Compound  Space group  Case  measured  Method  Remark  Result
cesium peroxide  Cmce  uniaxial strain ∥ [010]: +2.25%  -  DD-r²SCANH+SOC  -  calculated band gap 4.81 eV
V6Mo  R-3  -3% biaxial strain in the (0001) plane  -  DFT (r2SCAN)  doubtful: two programs disagree under PBEsol  mean biaxial stress (tension positive) -3.834 GPa
GaAlPAs  R3m  on the lattice of InAlPAs  -  hybrid DFT (HSE06)  -  calculated band gap 1.42 eV
molybdenum diphosphide  Cmc2$_{1}$  -  -  PET-OMat-S (machine-learned potential)  without LO-TO splitting  highest Γ-point phonon frequency 499 cm-1
CaIrFeGe$_{2}$  F222  -  -  PBEsol+DMFT  -  maximum long-time d-shell magnetic moment in the paramagnetic phase 1.368 Bohr magnetons; maximum equal-time d-shell moment 2.108 Bohr magnetons; mass enhancement m*/m 2.368
Sc6Os3RuAu2  I4mm  -  -  DFT (PBEsol)  -  V/N 16.8 Å3/atom
RbCdYBr5Cl  P1  -  -  hybrid DFT (HSE06)  -  calculated minimum direct energy gap 4.659 eV
Zr$_{2}$Al  I4/mmm  -  -  BEEF-vdW  -  product of resistivity and electron mean free path in the ab plane 9.262 10⁻¹⁶ Ω m²; ρλ product along [001] 18.86 10⁻¹⁶ Ω m²
zincblende strontia  -  -  SrO (Fm-3m): smallest direct gap = 5.79 eV (at X, at an unstated temperature, by optical measurements, on a single crystal)  hybrid DFT (HSE06)  -  calculated minimum direct energy gap 4.583 eV
BaO2  Immm  -  BaO2 (I4/mmm): highest zone-centre phonon = 843 cm⁻¹ (powder, Raman)  MACE-MPA-0 (machine-learned potential)  without LO-TO splitting  highest Γ-point phonon frequency 858 cm-1
CsKSbH  P3m1  -  -  hybrid DFT (HSE06)  -  ρ 3.091 g/cm^3; mean NN distance 2.662 Å; length of lattice vector a 6.015 Å; d$_{avg}$ (Sb site to first-shell neighbours) 1.754 Å
tantalum mononitride  Pm$\bar{3}$m  -  -  r²SCAN+SOC  -  density of states within about 0.2 eV of the Fermi energy 0.699 states/eV per atom
Ag$_{2}$Sc$_{2}$SSe$_{3}$  C2  -  -  PET-OMat-S (machine-learned potential)  -  G$_{VRH}$ 7.96 GPa; Young's modulus (Voigt–Reuss–Hill average) 22.65 GPa; highest Γ-point phonon frequency of the simulation cell 329.9 cm-1; Poisson's ratio (Voigt–Reuss–Hill average) 0.422; polycrystalline longitudinal sound velocity 3.675 km s⁻¹; polycrystalline transverse sound velocity 1.348 km s⁻¹
Al$_{5}$P$_{3}$Se$_{3}$  Pmm2  -  -  DFT (r2SCAN)  -  m$_{h}$* (harmonic average over directions) 0.839 m₀
B19 TiAu  Pmma  biaxially strained by +1.5% in the (001) plane, cell otherwise fixed  -  hybrid DFT (HSE06)  without LO-TO splitting  highest Γ-point phonon frequency 213 cm-1
MgRh$_{6}$Si$_{4}$  P$\bar{6}$m2  -  -  DFT (r2SCAN)  -  V/N 14.0 Å3/atom